According to DFT-PBEsol, half-Heusler ErPtBi has an average volume per atom of 24.6 Å³/atom.
According to r2SCAN+SOC, Y3LuCo4 intermetallic [Cm, no. 8] has an average volume per atom of 19.7 Å³/atom.
At the PET-MAD-S 1.6 (machine-learned potential) level, Li2CdSiSe4 [I-4] shows an average volume per atom of 24.2 Å³/atom.
According to DFT (LDA), KLi2SeCl [I4mm, no. 107] has an average volume per atom of 21.0 Å³/atom.
According to AM05, the tantalum niobium carbide Ta4Nb2C3 [P31m, no. 157] has an average volume per atom of 13.6 Å³/atom.
At the DFT-r2SCAN level, CaZrPt2Al [I-4m2] shows an average volume per atom of 20.8 Å³/atom.
At the vdW-DF2 level, the strontium platinum phosphide SrPt3P [P4mm, no. 99] shows an average volume per atom of 20.8 Å³/atom.
At the DFT-PBEsol level, the silver oxide Ag2O [Cmcm, no. 63] shows an average volume per atom of 15.2 Å³/atom. As measured, Ag2O (Pn-3m) has a volume of 17.98 Å³/atom (diffraction).
At the MACE-MPA-0 (machine-learned potential) level, PtAsTe [Pmn2_1, no. 31] shows an average volume per atom of 22.5 Å³/atom.
At the DFT-r2SCAN level, the rubidium zinc aluminum bromide RbZnAlBr6 [P312, no. 149] shows an average volume per atom of 33.0 Å³/atom.
According to DFT (LDA), InAl4P3As2 [I-4m2, no. 119] has an average volume per atom of 21.9 Å³/atom.
At the r2SCAN+rVV10+SOC level, Nb2CSi [Imm2, no. 44] shows an average volume per atom of 13.1 Å³/atom.
According to DFT-HSE06, InZn2 intermetallic [R-3m, no. 166] has an average volume per atom of 21.4 Å³/atom.
According to DFT-r2SCAN, the beryllium copper aluminum telluride Be2CuAlTe4 [I-42m, no. 121] (at 1.5 GPa) has an average volume per atom of 24.4 Å³/atom.
According to DFT (LDA), Ti4InC2Se [P-6m2, no. 187] has an average volume per atom of 13.6 Å³/atom.
At the DFT-PBEsol level, MgRuGa intermetallic [Cmcm, no. 63] shows an average volume per atom of 15.5 Å³/atom.